DFT results

- Gd4SiS3 (space group I4/mmm), (001) face: DFT-r2SCAN E_surf 0.76 J/m2
- CeNiSb2 (space group P4/nmm): r2SCAN+rVV10 maximum local magnetic moment 0.89 Bohr magnetons, net magnetization 0.00 T, spin polarization ratio at the Fermi energy (absolute value) 0.00 %, energy by which FM order is favored over the best competing order -9 meV per magnetic atom
- cubic HfPbO3, (211) face: DFT-r2SCAN (remark: perhaps lowered by a distortion) E_surf 1.03 J/m2
- Bi2Ba5O2 (space group P4/mmm): DFT-HSE06 computed smallest valence-to-conduction band separation at the same k-point 0.71 eV, computed band gap including spin-orbit coupling 0.15 eV
- La2SrO4 (space group Fd-3m): r2SCAN+rVV10 conduction-band effective mass 0.52 m_e
- K2ZnTe2 (space group Ibam), (010) surface: the study of adsorption in HSE06 (starting from r2SCAN+rVV10's structures) adsorption energy E_ads of CO calculated with the HSE06 hybrid functional -0.12 eV
- GaHf5Sb3 (space group P63/mcm): DFT-r2SCAN net magnetic moment μ 0.00 μB/atom
- AlIr3La2 (space group R-3m): DFT-r2SCAN ΔEf -0.87 eV/atom
- Pd6B (space group C2/c), copper in an interstitial position: DFT-r2SCAN binding energy of a single interstitial Cu atom -2.17 eV, change in cell volume induced by one extra copper atom 18.9 Å³, M_tot(host cell + one Cu atom) − M_tot(host cell) 0.00 Bohr magnetons
- wurtzite GaN (space group P63mc): HSE06+D3 computed band-gap energy 3.37 eV; vs experimental value: band gap 3.45 eV (298 K, direct)
- W3Cr5 (space group Amm2), (010) surface, no spin: DFT-PBEsol E_surf 3.39 J/m2
- TiS3 (space group P21/m): rev-vdW-DF2 mean atomic volume 18.4 Å3/atom; vs experimental value: volume 18.12 Å³/atom (293 K, diffraction)
- SnCdCu2Te2Se2 (space group Fmm2), copper self-interstitial: a hydrogen-like model (on r2SCAN+rVV10's band mass) (remark: a hydrogen-like estimate) HSE06 donor ionization energy 0.01 eV, deepest defect transition level measured from the nearer of the VBM and CBM (HSE06) 0.01 eV
- Co2MgGd2 (space group Cmmm): DFT-r2SCAN maximum local magnetic moment 7.29 Bohr magnetons, net magnetization 1.36 T, spin polarization ratio at the Fermi energy (absolute value) 32 %, energy by which FM order is favored over the best competing order -92 meV per magnetic atom
- Mg5Pt10Si16 (space group F-43m): DFT-r2SCAN bulk modulus B0 142 GPa
- AlNd5Se4 (space group I4/m): r2SCAN+rVV10 bulk modulus B0 71 GPa
- AlSr2SbO6 (space group Fm-3m): r2SCAN+rVV10 conduction-band effective mass 0.34 m_e
- ε-CoSi: DFT-r2SCAN ΔEf -0.48 eV/atom; vs experimental value: formation enthalpy -24 kcal/mol (FeSi type)
- Fe3Co4 (space group I4/mmm): DFT-r2SCAN rms group velocity of electrons at the Fermi energy 7.41 10⁵ m/s, unscreened plasma frequency along a 6.86 eV, plasma frequency for light polarized along b 6.86 eV, intraband plasma frequency for c-axis polarisation 6.68 eV
- Mg2ZnAs2 (space group P3m1): HSE06 with spin-orbit coupling where it matters, averaged at 300 K, over all directions average hole effective mass (HSE06) 0.44 m_e
- Li2FeAlO4 (space group C2221), element: Fe: PBEsol+U+V average linear-response Hubbard U 5.66 eV, mean linear-response V (metal–ligand) 1.30 eV, d-orbital contribution to the valence band maximum from PBEsol+U+V 12 %
- ScBiO3 (space group R3c): DFT-HSE06 computed smallest valence-to-conduction band separation at the same k-point 4.49 eV, computed band gap including spin-orbit coupling 4.07 eV, crystal density 7.20 g/cc, energy relative to competing phases 37 meV atom⁻¹
- AlGa3O6 (space group P-1): an optimally tuned hybrid with spin-orbit coupling computed band-gap energy 5.78 eV; vs experimental value: Al0.5Ga1.5O3 (alloy, monoclinic beta, C2/m): band gap 5.15 eV (film, XPS energy loss onset)
- C6O2F4 (space group P21/c), (111) face: r2SCAN+rVV10 E_surf 0.17 J/m2